1. tetragonal Na1 O2 Tb1 (space group I41/amd): DFT (PBEsol) V/N 13.6 Å³ per atom
2. trigonal C3 Nb1 Si1 W1 (space group P3m1), -0.8% isotropic strain within the (10-10) plane: HSE06 hybrid DFT V/N 12.1 Å³ per atom
3. HfAl2 (space group P6/mmm): DFT (PBEsol) V/N 17.3 Å³ per atom
4. monoclinic Ir1 Pt2 (space group C2/m): HISS V/N 14.6 Å³ per atom
5. monoclinic Ga1 N3 Sc2 (space group C2/m): PET-OMAD-S (machine-learned potential) V/N 10.6 Å³ per atom
6. cubic Ga7 Hf1 (space group Fm-3m): PET-OMat-S (machine-learned potential) V/N 18.1 Å³ per atom
7. K2NaBi (space group P63/mmc), -2% biaxial strain in the (0001) plane: r2SCAN+D3(BJ)-ATM V/N 37.3 Å³ per atom
8. trigonal As1 Br6 Mg1 Rb1 (space group P312): DFT-LDA V/N 33.0 Å³ per atom
9. monoclinic N1 P1 Y10 (space group P2/m), +1% isotropic strain within the (001) plane: DFT (PBEsol) V/N 28.1 Å³ per atom
10. rhombohedral S3 Se4 Sn7 (space group R3m): PET-OMAD-S (machine-learned potential) V/N 25.1 Å³ per atom
11. cubic In1 La1 Pd1 Sr1 (space group F-43m): vdW-DF V/N 30.1 Å³ per atom
12. orthorhombic N3 Nb2 Ta1 (space group Amm2): r2SCAN meta-GGA V/N 10.8 Å³ per atom
13. tetragonal Cs1 K1 Na4 Rb2 Te4 (space group I4mm): DFT (PBEsol) V/N 36.6 Å³ per atom
14. tetragonal As4 Cd1 Mg1 Pb2 (space group I-4): DFT-LDA V/N 28.1 Å³ per atom
15. tetragonal Cu1 Hf1 Rh1 Zn1 (space group I-4m2): mBEEF V/N 14.6 Å³ per atom
16. orthorhombic Mo1 V1 (space group Cmmm): HSEsol V/N 13.9 Å³ per atom
17. Pt7Ni2 (space group P-31m), at 7.5 GPa: r2SCAN+rVV10 V/N 14.0 Å³ per atom
18. tetragonal Au1 Nb7 (space group P4/mmm), under an applied pressure of 4 GPa: MACE-MPA-0 (machine-learned potential) V/N 17.8 Å³ per atom
19. rhombohedral Hg1 S3 Zn2 (space group R3m): DFT-LDA V/N 20.9 Å³ per atom
20. tetragonal Ge1 Te4 Zn2 (space group I-42m): DFT (PBEsol) V/N 29.7 Å³ per atom
21. cubic Mg2 O4 Si1 (space group Fd-3m): AM05 V/N 9.6 Å³ per atom [experimental value: volume = 9.36 Å³/atom (diffraction)]
22. trigonal Fr6 S1 Se1 Te2 (space group P3): DFT (PBEsol) V/N 47.3 Å³ per atom
23. rhombohedral Ag8 F6 S1 (space group R-3): PET-MAD-S 1.6 (machine-learned potential) V/N 16.1 Å³ per atom
24. tetragonal Cd1 O5 Zn4 (space group I-4m2): r2SCAN meta-GGA V/N 12.6 Å³ per atom